Calculated properties

Q: What does vdW-DF-cx give for Ce7Ni3 (space group P63mc) (remark: it relaxed far from the starting structure)?
A: The spin magnetic moment of Ce is 0.00 μB.

Task: estimate the PBE0 result for gray As (space group R-3m) (remark: it relaxed far from the starting structure).
Answer: calculated bandgap energy 2.3 eV
Measurements on As (amorphous) find a band gap of 1.18 eV (300 K).

Q: What does r2SCAN+rVV10 give for CdSb (space group Pbca)?
A: The average volume per atom is 29 Å³/atom.
In experiments on CdSb (Pbca), the volume is 28.46 Å³/atom (diffraction).

Q: What does r2SCAN+rVV10 give for Na2In2SiS6 (space group Cc)?
A: The average volume per atom is 25 Å³/atom.
In the lab, Na2In2SiS6 (Cc) shows a volume of 24.43 Å³/atom (293 K, diffraction).

Q: What does r2SCAN+U give for siderite (FeCO3) (space group R-3c) (remark: in its own antiferromagnetic order)?
A: The net magnetization is 0.0 μB/atom.

Task: estimate the vdW-DF2 result for Ta4AlC3 (space group P6_3/mmc, hexagonal).
Answer: K_0 210 GPa
Experimentally, it has a bulk modulus of 261 GPa (high-pressure X-ray diffraction).

Q: What does PBEsol give for filled skutterudite LaFe4Sb12?
A: The formation enthalpy is -0.3 eV/atom.

Q: What does HSEsol give for SmAlO3 (space group Pnma)?
A: The C33 is 419 GPa, the C44 is 155 GPa and the C66 is 157 GPa.

Q: What does LAK give for Sc5Ge3 (space group P6_3/mcm, hexagonal)?
A: The formation enthalpy is -0.8 eV/atom.

Task: estimate the PBEsol result for γ-Ge3N4 (space group Fd-3m, cubic).
Answer: C33 378 GPa, C44 224 GPa and C66 224 GPa

Q: What does PBE give for H-phase Ti2AlN?
A: The isotropic modulus of rigidity is 118 GPa, the E_iso is 283 GPa, the polycrystalline Poisson's ratio ν is 0.197, the C11 is 310 GPa, the C12 is 67.9 GPa and the C13 is 89.9 GPa.
Experiment gives Ti2AlN (P63/mmc) a shear modulus of 112 GPa (ultrasonic pulse echo), a Young's modulus of 277 GPa (ultrasonic pulse echo) and a Poisson's ratio of 0.18 (MAX phase, hexagonal).

Task: estimate the revPBE+D3 result for Tl2Te (space group C2/c).
Answer: a 15.709 Å, unit-cell edge length b 8.955 Å, unit-cell parameter c 31.161 Å and β 100.78 deg

Q: What does revPBE give for perovskite SmCrO3?
A: The speed of sound for longitudinal waves is 6.35 km s⁻¹, the shear wave velocity is 3.49 km s⁻¹ and the Debye temperature (Θ_D) is 509 K.

Task: estimate the MS2 result for CeRhIn5 (space group P4/mmm).
Answer: a 4.646 Å and unit-cell parameter c 7.475 Å
In experiments on it, a = 4.652, c = 7.544 Å (single crystal, single-crystal X-ray diffraction).

Task: estimate the B3LYP result for NbMn2 Laves phase.
Answer: spin magnetic moment of Nb 0.07 μB and spin magnetic moment of Mn 3.73 μB

Q: What does SCAN give for Tl2Hg3Te4 (space group C2/c, monoclinic)?
A: The a is 12.944 Å, the unit-cell edge length b is 7.341 Å, the unit-cell parameter c is 14.231 Å and the β is 118.02 deg.

Q: What does r2SCAN give for Cs2ZnSn3Se8 (space group P2_12_12_1, orthorhombic)?
A: The atomization energy per atom is 3.15 eV/atom.

Task: estimate the r2SCAN result for Li2B4O7 (space group I4_1cd, tetragonal).
Answer: a 9.443 Å and unit-cell parameter c 10.471 Å
When it is measured, a = 9.479, c = 10.29 Å (diomignite, synthetic).

Task: estimate the rVV10 result for TiCl4 (space group P2_1/c, monoclinic).
Answer: formation enthalpy -1.8 eV/atom

Q: What does vdW-DF3-opt2 give for alpha-Sm (space group R-3m) (remark: 4f moments left out)?
A: The spin magnetic moment of Sm is 0.00 μB.
When it is measured, the ordered moment is 0.1 μB (rhombohedral, for Sm).

Task: estimate the PBEsol result for Pd (space group Fm-3m).
Answer: average volume per atom 15 Å³/atom
As measured, Pd (Fm-3m) has a volume of 14.71 Å³/atom (diffraction).

Q: What does LDA give for CsSc(SeO3)2 (space group Pnma, orthorhombic)?
A: The calculated bandgap energy is 4.2 eV.
As measured, it has an optical gap of 5.2 eV (298 K, UV-vis diffuse reflectance).

Task: estimate the r2SCAN+D3 result for SmPO4 (space group P2_1/c, monoclinic).
Answer: optical dielectric constant 3.32

Task: estimate the MS2 result for ZnAl2O4 spinel (space group Fd-3m).
Answer: a 8.073 Å
Experimentally, ZnAl2O4 (Fd-3m) has a = 8.085 Å (gahnite, spinel, 299 K, X-ray diffraction).